Simulation summary

## red bronze KMo₃O₉ (space group No. 12)
DFT (r2SCAN) results
Mo spin magnetic moment ms: 0.00 μ_B

## spinel zinc chromite
r2SCAN+U results
remark: the highest of several; with HSE06's ε∞
longitudinal-optical (LO) phonon frequency at the Brillouin zone center: 716 cm^-1

## manganese tungsten oxide (MnWO₄) (space group No. 13)
HSE06+D3 results
remark: D3 may have made this false; the highest of several in any direction
longitudinal-optical (LO) phonon frequency at the Brillouin zone center: 920 cm^-1

## delta-dierbium trisulfide
MS2 results
cell parameter a: 10.041 Å
b: 3.952 Å
lattice constant c: 17.429 Å
angle β between lattice vectors a and c: 98.65 °

## rock-salt sodium bromide
DFT (LDA) results
optical dielectric constant: 3.06
experiment: electronic permittivity = 2.6 (NaCl structure, 290 K)

## double perovskite barium nickel tungstate
PBE+D3 results
volume per atom: 13 Å³/atom
experiment: volume = 13.12 Å³/atom (diffraction)

## barium manganese tetrafluoride (BaMnF₄) (space group No. 36)
DFT (LDA) results
isotropic shear modulus: 22.4 GPa
isotropic Young's modulus: 60.1 GPa
aggregate Poisson's ratio: 0.340
C11: 159 GPa
C12: 49.0 GPa
C13: 69.2 GPa

## Ca₁₀Ge₁₆B₆O₅₁ (space group No. 32)
r2SCAN+D3 results
computed Eg: 3.9 eV

## InVO4 (space group Cmcm)
PBE+U results
volume per atom: 14 Å³/atom
experiment: volume = 13.53 Å³/atom (diffraction)

## B2 ruthenium monoaluminide
OFR2 results
heat of formation: -0.6 eV atom⁻¹
experiment: formation enthalpy = -120 kJ/mol

## BGSe (BaGa₄Se₇) (space group No. 7)
HSE06+D3 results
volume per atom: 25 Å³/atom
experiment: volume = 26.01 Å³/atom (93 K, diffraction)

## half-Heusler YNiSb, structure from r2SCAN relaxation
r2SCANh results
computed minimum vertical gap between the valence and conduction bands: 1.62 eV

## CsCl-type ScAg
hybrid DFT (HSE06) results
volume per atom: 20 Å³/atom
experiment: volume = 19.86 Å³/atom (diffraction)

## chromium tetraphosphide (CrP₄) (space group No. 15)
B3LYP results
Debye characteristic temperature: 613 K

## terbium orthoferrite (TbFeO₃) (space group No. 62)
hybrid DFT (HSE06) results
remark: 4f moments left out
Fe spin magnetic moment ms: 3.98 μ_B
experiment: ordered moment = 4.8 μB (for Fe, 97 K)

## NiSO4·H2O (space group C2/c)
r2SCAN0 results
computed Eg: 7.6 eV